DFT results

| Crystal | Space group | Case | Theory | Remark | Result | experimental value |
|---|---|---|---|---|---|---|
| niobium iron antimonide half-Heusler | - | - | DFT-PBEsol | - | G (polycrystalline average) 87.4 GPa; Young's modulus of a randomly oriented polycrystal 226 GPa; isotropic Poisson's ratio 0.294; elastic tensor component C11 341 GPa; elastic tensor component C12 104 GPa; elastic tensor component C13 104 GPa | - |
| CrB | Cmcm | - | r2SCAN-L | - | lattice parameter a 2.919 angstrom; unit-cell parameter b 7.814 angstrom; c lattice constant 2.908 angstrom | a = 2.967, b = 7.853, c = 2.927 Å (polycrystal, X-ray diffraction, on the paper's own axes) |
| colquiriite LiCAF | - | - | B3LYP | - | G (polycrystalline average) 37.6 GPa; Young's modulus of a randomly oriented polycrystal 95.5 GPa; isotropic Poisson's ratio 0.270; elastic tensor component C11 117 GPa; elastic tensor component C12 41.6 GPa; elastic tensor component C13 49.2 GPa | Young's modulus = 96 GPa (trigonal, 300 K) |
| BaSm2CuO5 | Pnma | - | r2SCAN+U | in its own antiferromagnetic order; 4f moments left out | magnetic moment 0.00 Bohr magnetons per atom | - |
| Sb2O5 | C2/c | on the r2SCAN structure | RPA | - | formation energy from the elements -1.42 eV atom⁻¹ | formation enthalpy = -971.9 kJ/mol (298 K, Barin thermochemical tables) |
| AuCu3-type In₃Yb | - | - | RPBE | - | volume per atom 26.7 Å3/atom | volume = 24.51 Å³/atom (diffraction) |
| LuNiSi3 | Cmmm | - | optB88-vdW | - | compressional wave velocity v_p 5.88 km/s; shear wave velocity 3.47 km/s; Debye temperature θ_D 453 K | - |
| BaO₅Tm₂Zn | Pnma, #62 | - | DFT-HSE06 | 4f levels left out | calculated bandgap 4.75 eV | - |
| Ge₂Na₂S₆Zn | Cc, #9 | - | OFR2 | - | volume per atom 22.6 Å3/atom | volume = 22.68 Å³/atom (293 K, diffraction) |
| filled skutterudite LaOs₄Sb₁₂ | - | - | r2SCAN+rVV10 | - | volume per atom 23.9 Å3/atom | - |
| kamiokite (Fe₂Mo₃O₈) | - | - | DFT-PBE | - | spin magnetic moment of Fe 3.33 Bohr magnetons; spin magnetic moment of Mo 0.07 Bohr magnetons | ordered moment = 4.61 μB (hexagonal polar, for Fe, 1.7 K, neutron powder diffraction) |
| NaO₁₀Te₄Y | P4₂/nbc, #133 | - | SCAN | - | formation energy from the elements -1.72 eV atom⁻¹ | - |
| AuCdCsS₂ | Cmme, #67 | based on the r²SCAN-rVV10 crystal structure | DFT-HSE06 | - | calculated bandgap 3.08 eV | AuCdCsS2 (orthorhombic): band gap = 3.06 eV |
| cesium lithium sulfate (CsLiSO₄) | Pnma, #62 | - | optB88-vdW | - | volume per atom 16.1 Å3/atom | volume = 16.25 Å³/atom (diffraction) |
| otavite (CdCO3) | R-3c | on the r2SCAN structure | AFQMC, under hydrostatic pressure | in a supercell of 10 atoms, carried to the infinite crystal by the RPA | K_0 106 GPa | bulk modulus = 97 GPa (calcite structure, powder, 300 K, high-pressure energy-dispersive XRD) |
| Th2Se5 | Pbcn | - | DFT-r2SCAN | - | volume per atom 24.7 Å3/atom | volume = 24.07 Å³/atom (diffraction) |
| Bi₂Ca | Cmcm, #63 | - | BEEF-vdW | - | formation energy from the elements -0.51 eV atom⁻¹ | - |
| α-dibismuth trimolybdenum dodecaoxide | - | - | r2SCAN+D4 | - | volume per atom 13.9 Å3/atom | volume = 14.13 Å³/atom (296 K, diffraction) |
| trigonal cesium antimony chloride | P321, #150 | - | revPBE | - | formation energy from the elements -1.42 eV atom⁻¹ | - |
| potassium metavanadate (KVO₃) | Pbcm, #57 | - | HSEsol | - | electronic contribution to the dielectric constant 3.00 | - |
| CoPt₃ | Pm3̄m, #221 | - | BLYP | - | formation energy from the elements -0.06 eV atom⁻¹ | - |
| CaTa2O6 | Pnma | - | PBE0 | - | formation energy from the elements -3.14 eV atom⁻¹ | - |
| AlGeNd | I4₁md, #109 | - | r2SCANh | - | Debye temperature θ_D 369 K | - |
| EuGe₃Ir | I4mm, #107 | - | r2SCAN+D3 | - | elastic tensor component C33 182 GPa; elastic tensor component C44 45.5 GPa; elastic tensor component C66 47.3 GPa | - |
| lawrencite (ferrous chloride) | R3̄m, #166 | - | DFT (LDA) | - | lattice parameter a 3.367 angstrom; c lattice constant 17.176 angstrom | a = 3.593, c = 17.58 Å (lawrencite, rhombohedral) |
| osmium ditelluride (OsTe₂) | Pa3̄, #205 | - | PBE0 | - | calculated bandgap 1.22 eV | - |
| potassium nonahydridorhenate (K₂ReH₉) | P6̄2m, #189 | - | DFT-PBEsol | - | volume per atom 11.8 Å3/atom | volume = 12.23 Å³/atom (diffraction) |
| zinc-blende InP | F-43m | - | optB86b-vdW | - | compressional wave velocity v_p 4.71 km/s; shear wave velocity 2.56 km/s; Debye temperature θ_D 284 K | longitudinal speed of sound = 5.13 km/s, transverse speed of sound = 3.1 km/s, Debye temperature = 420 K (cubic, 300 K) |
| frankdicksonite (barium fluoride) | - | - | MS2 | - | long-wavelength transverse optical (TO) phonon frequency 175 1/cm | zone-centre TO phonon = 184 cm⁻¹ (infrared absorption) |
| antifluorite beryllium carbide | - | - | r2SCAN+D3 | - | G (polycrystalline average) 253 GPa; Young's modulus of a randomly oriented polycrystal 544 GPa; isotropic Poisson's ratio 0.0733; elastic tensor component C11 621 GPa; elastic tensor component C12 8.1 GPa; elastic tensor component C13 8.1 GPa | Young's modulus = 314.4 GPa (CaF2 type), Poisson's ratio = 0.1 |
| AlC₃Ta₄ | P6₃/mmc, #194 | - | rev-vdW-DF2 | - | K_0 242 GPa | bulk modulus = 260 GPa |
| AsK₃S₁₁Ta₂ | Cc, #9 | - | revPBE | it relaxed far from the starting structure | volume per atom 31.4 Å3/atom | volume = 24.22 Å³/atom (100 K, diffraction) |